Simulation summary

formula, space group, system, theory, mean atomic volume [Å³/atom], experimental value
rhombohedral Hg5STe4, R3m, -, PBEsol, 32.9, -
tetragonal Sr2SnTiO6 (strontium tin titanium oxide), I4/m, -, PBEsol, 12.5, -
orthorhombic lanthanum diantimonide (LaSb2), Cmce, under biaxial strain of +1.2% in the (001) plane, PBEsol, 29.7, -
orthorhombic AuBiBr4 (gold bismuth bromide), Cmmm, -, PBE+D3(BJ), 32.7, -
orthorhombic Ca-Zr-Rh-In compound CaZrRh2In10, Pmmm, uniaxial [001] strain of -1.2%, PET-MAD-S 1.6 (machine-learned potential), 22.2, -
Sc3AlN4, C2/m, -, r2SCAN, 10.7, -
trigonal Cd3S2Se, P3m1, -, SevenNet-l3i5 (machine-learned potential), 27.4, -
trigonal Ni-Cu-Sn compound NiCuSn, P3m1, -, SevenNet-0 (machine-learned potential), 17.0, -
2H graphite (carbon), -, under biaxial strain of -1% in the (0001) plane, optB88-vdW, 8.5, unstrained C (P63/mmc): volume = 8.82 Å³/atom (diffraction)
Ru4AsP, P4mm, -, PBEsol, 13.9, -
rhombohedral GeSiN2, R3m, under biaxial strain of -2% in the (0001) plane, MACE-MPA-0+D3(BJ) (machine-learned potential), 12.9, -
CdCl2-type NiCl2, R-3m, -4.5% biaxial strain in the (0001) plane, PBE+D3(BJ), 18.4, unstrained NiCl2 (R-3m): volume = 20.31 Å³/atom (diffraction)
rhombohedral CdInAlO4 (cadmium indium aluminum oxide), R3m, under biaxial strain of -1.6% in the (11-20) plane, PBEsol, 12.1, -
trigonal Cd6S3SeTe2, P3m1, uniaxial [11-20] strain of -1.5%, PET-OMAD-S (machine-learned potential), 28.1, -
orthorhombic Ag3Sb (silver antimonide), Pmmn, under biaxial strain of +1% in the (010) plane, PBEsol, 18.8, unstrained Ag3Sb (Pmmn): volume = 19.03 Å³/atom (diffraction)
orthorhombic HfSn2GeO8, Cmm2, -, LDA, 11.2, -
face-centered cubic cobalt metal, -, under biaxial strain of +0.5% in the (110) plane, MACE-MPA-0 (machine-learned potential), 11.0, unstrained Co (Fm-3m): volume = 11.17 Å³/atom (diffraction)
La3YO6, R-3, -1% biaxial strain in the (0001) plane, MACE-MPA-0 (machine-learned potential), 17.6, -
monoclinic TaMo3N4 (tantalum molybdenum nitride), P2/m, uniaxial [001] strain of +1.5%, PBE, 10.4, -
delta′-niobium(III) nitride, P6_3/mmc, -, r2SCAN, 10.7, volume = 10.55 Å³/atom (diffraction)
trigonal GeSn5, P3m1, uniaxial [0001] strain of -1.5%, RPBE, 35.8, -
rhombohedral InBPAs, R3m, at p = 7.5 GPa, PBE+D3(BJ), 16.2, -
GaAlBN3, Cm, -, LDA, 11.9, -
monoclinic Zr2N2O, P2_1/m, under biaxial strain of -1.5% in the (001) plane, PBE, 12.7, -
trigonal CdZnS2 (cadmium zinc sulfide), P3m1, under biaxial strain of -1.5% in the (0001) plane, r2SCAN, 22.0, -
B2 TiCo, -, -, PBE, 13.2, -
tetragonal Li2CdSiS4, I-4, uniaxial [001] strain of -2%, PBE, 21.2, -
GeBiInTe4, I-4m2, at 4 GPa, MACE-MPA-0 (machine-learned potential), 30.3, -
Ga4As3Sb, Pmm2, -, PBE, 25.4, -
trigonal Ta-Mo compound TaMo2, P-3m1, -, r2SCAN, 16.4, -
orthorhombic TiNbSiGe, Pmm2, under biaxial strain of +1% in the (001) plane, PBEsol, 15.7, -
LiInTe2, P3m1, -, MACE-MPA-0 (machine-learned potential), 33.7, -